Simulation summary

Calculations on WRuO5 [#38] (biaxial ε∥ = -1.5%, (100) plane) with PBEsol yield a calculated band-gap energy of 0.00 eV.
With r2SCAN+rVV10, we obtain for rock-salt aluminium nitride a calculated band-gap energy of 5.57 eV. Experiment gives AlN (2H, P63mc) a band gap of 6.2 eV (direct).
With r2SCAN, we obtain for TaMnGe4 [C2/m] (+2.4% uniaxial strain along [010]) a calculated band-gap energy of 0.00 eV.
Calculations on Na2Cu4S3 [C2/m] (-2.4% biaxial strain in the (010) plane) with r2SCAN+rVV10 yield a calculated band-gap energy of 0.29 eV.
With PBEsol, we obtain for Sn2Y3Ca3 [#47] (using the Ca3La3Sn2 cell parameters) a calculated band-gap energy of 0.00 eV.
Calculations on AlIn3As4 [P-43m] (+3% shear strain between [110] and [001]) with HSE06 (remark: doubtful: the step to a band edge, which was taken from another method's bands, may not hold here) yield a calculated band-gap energy of 0.67 eV.
With HSE06@PBE, we obtain for ordered Mg0.25Hg0.375Zn0.375S [#156] a calculated band-gap energy of 1.28 eV.
Calculations on AlIn3NSb3 [#25] (biaxial ε∥ = +0.5%, (001) plane) with AM05 yield a calculated band-gap energy of 0.00 eV.
With PBEsol, we obtain for GaSc2N3 [#71] (using the Sc2InN3 cell parameters) a calculated band-gap energy of 0.77 eV.
Calculations on Y2S2Se [#164] with r2SCAN+rVV10 yield a calculated band-gap energy of 1.70 eV.
Calculations on TaNaS3 [#160] (at 2 GPa) with GW (G0W0 from PBE) yield a calculated band-gap energy of 1.16 eV.
With PBE, we obtain for ordered BaHf0.5Zr0.5O3 [#225] a calculated band-gap energy of 3.34 eV.
Calculations on CuBe3 [#12] (-3% (010) biaxial strain, out-of-plane dimension fixed) with LDA yield a calculated band-gap energy of 0.00 eV.
Calculations on Co6HfGe6 [#191] (biaxial ε∥ = -2.4%, (0001) plane) with PBE yield a calculated band-gap energy of 0.00 eV.
With LDA, we obtain for InGaAl2N4 [Cm] a calculated band-gap energy of 1.93 eV.
Calculations on rutile germanium(IV) oxide [#136] with GW (G0W0 from PBE) yield a calculated band-gap energy of 3.05 eV. In the lab, it shows a band gap of 4.68 eV (rutile, 10 K, optical absorption).
With HSE06@PBE, we obtain for ordered In0.125Ga0.125Al0.75N [#6] (uniaxially strained by +2.4% along [010]) a calculated band-gap energy of 3.85 eV.
With rev-vdW-DF2, we obtain for ditantalum pentoxide (Ta2O5) [#12] (uniaxially strained by +1.6% along [010], zero transverse strain) a calculated band-gap energy of 3.16 eV. Experiment gives unstrained Ta2O5 (phase not stated) a band gap of 4.2 eV (300 K).
Calculations on ordered Sc0.5Al0.5N [#12] (biaxial ε∥ = +2%, (001) plane) with HSE06 yield a calculated band-gap energy of 1.84 eV.
With r2SCAN, we obtain for CoPSe3 [R-3] (at 2 GPa) a calculated band-gap energy of 0.00 eV.
Calculations on AgHf2 [#139] (at 1.5 GPa) with PBEsol yield a calculated band-gap energy of 0.00 eV.
With r2SCAN, we obtain for CoNi2Si6 [Immm] (-1% uniaxial strain along [010]) a calculated band-gap energy of 0.00 eV.
Calculations on Bi2STe2 [#160] with HSE06@PBE yield a calculated band-gap energy of 0.96 eV. In the lab, Bi2STe2 (R-3m) shows a band gap of 0.22 eV (polycrystal, from the Seebeck coefficient against temperature).
Calculations on KInSe2 [I-42d] with rev-vdW-DF2 yield a calculated band-gap energy of 1.31 eV. When KInSe2 (C2/c) is measured, the band gap is 2.71 eV (film, UV/visible spectroscopy).